First-principles data

(110) Al3Mn2Ni surface [P4/mmm, tetragonal], film thickness 7.8 Å by WC => electronic DOS in a window of about ±0.2 eV centered on the Fermi energy 0.672 states/eV per atom, spin polarisation of the electronic states near the Fermi level -30.70 %, highest spin moment of any atom 3.545 μ_B
(100) CaPPt3 surface [I4mm, tetragonal], film thickness 4.0 Å by r2SCAN+SOC => γ_surf 1.22 J m-2
ZrPd2Al5 [I4/mmm], (100) surface, 6.1 Å film by r2SCAN meta-GGA => γ_surf 1.73 J m-2
(110) AgCa2Y surface [P4mm, tetragonal], film thickness 12.9 Å by HSE06 hybrid DFT => calculated E_gap 0.00 eV
Cs3HO8Se2 [C2/m, monoclinic] by LAK (remark: doubtful: it includes the strain energy of another functional's geometry) => formation energy per atom -1.44 eV per atom
(101) Br2Cl4PdTl2 surface [I4/mmm, tetragonal], film thickness 11.3 Å by mTASK => EA 5.38 eV
(100) AlCuZn2 surface [I4/mmm, tetragonal], film thickness 5.6 Å by rev-vdW-DF2 (remark: doubtful: it includes the strain energy of another functional's geometry) => γ_surf 1.16 J m-2
Cd4S5SeZn2 [P1, triclinic] by PET-OMAD-S (machine-learned potential) => bulk modulus 63 GPa
orthorhombic silicon diphosphide [Pnma, orthorhombic] by rVV10 => calculated E_gap 1.25 eV; vs measured: optical gap = 2.06 eV (5.5 K, A-exciton photoluminescence)
Ce2CoLa4Sn2 [Amm2, orthorhombic] by mBEEF (remark: doubtful: it includes the strain energy of another functional's geometry) => formation energy per atom -0.43 eV per atom
BaCaGeS4 [P21/m, monoclinic] by HSE06 hybrid DFT => calculated widest gap in the density of states around EF 3.579 eV, calculated energy gap between occupied and unoccupied states 3.579 eV
CuGa2Ni3Zr2 [P3m1, trigonal] by SevenNet-0 (machine-learned potential) => V/N 14.9 Å³/atom